Computed values

According to DFT (r2SCAN), LiBa₃RuO₆ (space group No. 167) has a formation energy of -2.38 eV per atom. According to r2SCAN+rVV10, LiTl₂CuSiTe₄ (space group No. 46) has a volume of 29.5 Å³ per atom. At the r2SCAN+U level, Fe₃O₅ (space group No. 14) shows a formation energy of -1.46 eV per atom. According to DFT (r2SCAN), In₂C (space group No. 119) has a volume of 23.8 Å³ per atom. At the r2SCAN+D4 level, tetradymite-type Sb₂Te₂Se shows a bulk modulus of 28 GPa. Experimentally, it has a bulk modulus of 44 GPa (powder, high-pressure X-ray diffraction). At the DFT (r2SCAN) level, Mg₃Hf₅B₈ (space group No. 187) shows a density of 8.40 g/cm³, a cohesive energy of 6.19 eV/atom and a states at Fermi level of 0.141 per eV per atom. At the HSEsol level, Cs₂Au₂CdBi₂ (space group No. 12) shows a volume of 44.8 Å³ per atom. At the DFT (r2SCAN) level, CaMnGeO5 (space group C2/c) shows a net magnetic moment of 0.00 μB per atom. According to HSE06 with spin-orbit coupling, PdSiS₃ (space group No. 51) has an excess of the least direct gap over the band gap by HSE06 with spin-orbit coupling of 0.40 eV and a narrowing of HSE06's band gap by spin-orbit coupling of -0.01 eV. According to DFT (r2SCAN), the (01-11) surface of Cs3(TeO3)I (space group P3) has a surface energy of 0.11 J/m². At the DFT (r2SCAN) level, TiTaCr (space group No. 156) shows a volume of 15.5 Å³ per atom. According to DFT (PBEsol), the (111) surface of Fe4CoB3 (space group I4/mcm) has a surface energy of 3.31 J/m². According to DFT (PBEsol), SrCo₂P₂ (space group No. 139) has a shear modulus of 47 GPa and a Young's modulus of 120 GPa. According to DFT (r2SCAN), lithium hexafluorotitanate (space group No. 163) has a net magnetic moment of 0.00 μB per atom. At the r2SCAN+U+rVV10 level, FeZrF₇ (space group No. 2) shows a largest atomic moment of 4.07 μB, a magnetisation of 0.00 T and a lead of parallel spins over the best other order of -1 meV per magnetic atom. According to DFT (r2SCAN), Ba₅CuC₂O₂ (space group No. 10) has a formation energy of -1.11 eV per atom.